Calculated properties

Q: What does DFT (PBEsol) give for Sc$_{2}$ZrAg$_{3}$ intermetallic (#123)?
A: The bulk modulus is 101 GPa.

Task: estimate the DFT-LDA result for W$_{6}$IrAl intermetallic (#200).
Answer: volume per atom 15 A^3/atom

Q: What does r2SCAN meta-GGA give for NbRuIrCo intermetallic (#47) (ε$_{biax}$ = +0.8% in the (001) plane)?
A: The DOS within ~0.2 eV of E$_{F}$ is 0.775 states/eV per atom, the average band velocity magnitude at E$_{F}$ is 4.259 10⁵ m/s, the strain energy is 2.595 meV per atom and the mean in-plane normal stress in the tension-positive convention is 3.625 GPa.

Q: What does HSE06 hybrid DFT give for Hf4SiC2P (P-6m2) (remark: doubtful: it includes the strain energy of another functional's geometry)?
A: The formation enthalpy is -1.0 eV/atom.

Task: estimate the PET-MAD-S 1.6 (machine-learned potential) result for Fr2Rb6TeSe3 (Fmm2).
Answer: G$_{Hill}$ 6.19 GPa, E$_{Hill}$ 16.19 GPa, largest normal-mode wavenumber at the simulation cell's Brillouin-zone center 100.2 cm⁻¹, enthalpy of mixing ΔH$_{mix}$ from the P-4m2 end members FrRb$_{3}$Te$_{2}$ and FrRb$_{3}$Se$_{2}$ 4.490 meV per atom, Poisson's ratio (Voigt–Reuss–Hill average) 0.308 and polycrystalline longitudinal sound velocity 2.406 km s⁻¹

Task: estimate the PET-OMat-S (machine-learned potential) result for YCo$_{4}$Ga intermetallic (#216) (-1% uniaxial strain parallel to [001]).
Answer: strain energy 0.204 meV per atom and uniaxial stress (tension positive) -0.490 GPa

Q: What does HSE06 hybrid DFT give for the cadmium mercury beryllium sulfide Cd$_{2}$HgBeS$_{4}$ (#25)?
A: The volume per atom is 22 A^3/atom.

Q: What does r²SCAN+SOC give for AsGa$_{5}$N$_{4}$ (#160)?
A: The DOS within ~0.2 eV of E$_{F}$ is 0.095 states/eV per atom.

Task: estimate the MS0 result for the strontium hafnium fluoride SrHfF$_{6}$ (#225) (input cell with Fm-3m symmetry).
Answer: volume per atom 21 A^3/atom
Experiment gives SrHfF6 (P21/c) a volume of 15.94 Å³/atom (293 K, diffraction).

Q: What does PET-MAD-S 1.6 (machine-learned potential) give for ordered HgSn$_{0.5}$Ge$_{0.5}$As$_{2}$ (#82)?
A: The second-order elastic constant C$_{44}$ is 35.21 GPa, the largest normal-mode wavenumber at the simulation cell's Brillouin-zone center is 245.8 cm⁻¹, the Poisson's ratio (Voigt–Reuss–Hill average) is 0.311, the polycrystalline longitudinal sound velocity is 3.688 km s⁻¹, the transverse wave speed c$_{T}$ in a polycrystalline solid is 1.933 km s⁻¹ and the Debye temperature from elastic constants is 214.8 K.

Q: What does r2SCAN meta-GGA give for the zirconium tantalum nitride Zr$_{2}$TaN$_{3}$ (#12)?
A: The unit cell dimension a is 5.536 angstrom, the cell parameter along the c axis is 3.196 angstrom, the D$_{calc}$ is 9.742 g/cc, the average nearest-neighbor distance ⟨d$_{NN}$⟩ is 2.239 angstrom and the Zr–neighbour distance averaged over the 6 closest atoms is 2.269 angstrom.

Q: What does PET-OMat-S+D3(BJ) (machine-learned potential) give for the tin carbide Sn$_{5}$C$_{3}$ (#121)?
A: The lowest Γ-point phonon frequency excluding acoustic modes (imaginary reported as negative) is 71.42 cm⁻¹.